Calculated properties

Pb2ZnSnTe4 (P4/mmm) was studied in PET-MAD-S 1.6 (machine-learned potential), where its elastic constant C44 equals 11.12 GPa, its Poisson's ratio (Hill average) equals 0.278, its longitudinal speed of sound in a polycrystal equals 3.074 km/s, its transverse speed of sound in a polycrystal equals 1.705 km/s and its elastic Debye temperature equals 178.2 K.

Within r²SCAN, Cd6ZnS2Se5 (R3m) (-2.4% biaxial strain in the (0001) plane) is found to have an electron effective mass of 0.11 electron masses.

As measured, C32H16O6 (P21/c) at ambient pressure has a volume of 10.56 Å³/atom (diffraction). Within HSE06+D3(BJ), C$_{32}$H$_{16}$O$_{6}$ (P2$_{1}$/c, No. 14) (pressure: 3 GPa) (remark: doubtful: the cell isn't fully relaxed) is found to have a volume of 9 Å³ per atom.

Fe$_{4}$Co (C2/m, No. 12) was studied in GGA-PBEsol (remark: doubtful), where its density of states within about 0.2 eV of the Fermi level equals 0.795 states/eV per atom.

Within GGA-PBEsol, In$_{2}$Ga$_{2}$GeO$_{8}$ (C2/m, No. 12) (-1% (001) biaxial strain) is found to have a volume of 12 Å³ per atom.

Within r²SCAN, tetragonal CaTiO$_{3}$ (I4/mcm, No. 140) (+1.5% [110] uniaxial strain, lateral dimensions fixed) is found to have a lowest optical phonon at the zone centre (negative if imaginary) of -140.9 cm⁻¹.

Mg$_{2}$Pt$_{9}$Au (P4/mmm, No. 123) was studied in MS-B86bl, where its volume equals 15 Å³ per atom.

Pt2Pb5 (R-3m) was studied in HSE06, where its volume equals 27 Å³ per atom.

Ti$_{5}$Cu$_{3}$ (P4/mmm, No. 123) was studied in GGA-PBEsol, where its bulk modulus equals 138 GPa.

AgInSe$_{2}$ (P3m1, No. 156) was studied in WC, where its mean Fermi velocity equals 2.872 10⁵ m/s.

Within r²SCAN+D3(BJ), 1T-SiTe$_{2}$ (remark: doubtful: two programs disagree under rev-vdW-DF2) is found to have a lattice constant c of 6.734 Å.

Within PET-OMat-S (machine-learned potential), Cu4Ag3In3Sn2 (R3m) (remark: without LO-TO splitting) is found to have a highest zone-center phonon of 181 cm⁻¹.